First-principles data

Within r²SCAN, ReO3-type scandium fluoride is found to have a G of 44 GPa and an E-modulus of 115 GPa. Within r²SCAN+rVV10, B2 La3 N4 [Immm, #71] is found to have a total magnetic moment per atom of 0.00 μB per atom. Be1 Hf1 Si1 [P6<sub>3</sub>/mmc, #194] was studied in GGA-PBEsol, where its total magnetic moment per atom equals 0.00 μB per atom. Li4CuSbO5 [C2/m] was studied in r²SCAN, where its total magnetic moment per atom equals 0.00 μB per atom. Au1 Cs3 I2 [I4/mmm, #139] was studied in r²SCAN+rVV10, where its volumetric mass density equals 4.41 g/cm³, its formation energy with respect to competing phases equals 76 meV/atom and its cohesive energy equals 2.74 eV atom⁻¹. Within BEEF-vdW, PbInI3 [Cmcm] is found to have a ΔE<sub>f</sub> of -0.64 eV atom⁻¹. F3 O3 Pb3 Rb1 [R3, #146] was studied in r²SCAN+rVV10, where its lowest zone-center optical phonon frequency equals 51 cm-1, its highest zone-centre vibrational frequency including the LO shift equals 548 cm-1 and its mean infrared-active phonon frequency equals 72 cm-1. C1 F1 N2 Sc1 [C2/c, #15] was studied in HSE06, where its total magnetic moment per atom equals 0.00 μB per atom. Within HSE06, B1 N5 Sr2 [R-3m, #166] is found to have a calculated smallest direct gap of 3.69 eV. Within r²SCAN+D4, ScOCl [Pmmn] (remark: or more) is found to have a m*<sub>e</sub> along the heaviest axis of 50 mₑ. Sb2 Sr1 Zn2 [P-3m1, #164] was studied in HSE06, where its calculated smallest direct gap equals 0.35 eV. In the lab, Sb2 Sr1 Zn2 (P-3m1) shows a band gap of 0.27 eV (polycrystal, thermal gap from the Seebeck maximum). TaMoTe2 [P-6] was studied in r²SCAN+rVV10, where its highest plasma frequency ω<sub>p</sub> in any direction equals 3.31 eV and its ratio of the largest to the intermediate principal plasma frequency equals 4.0. Within r²SCAN+rVV10, LaPrCl6 [P-6] is found to have an average volume per atom of 26.0 Å³ per atom. Within r²SCAN, O8 Pr6 Se1 [P-31m, #162] is found to have an average volume per atom of 17.6 Å³ per atom. Ti5N4H [R-3m] was studied in r²SCAN, where its total magnetic moment per atom equals 0.00 μB per atom. Cd1 Te1 Zr2 [Fm-3m, #225] was studied in GGA-PBEsol, where its ΔE<sub>f</sub> equals -0.29 eV atom⁻¹.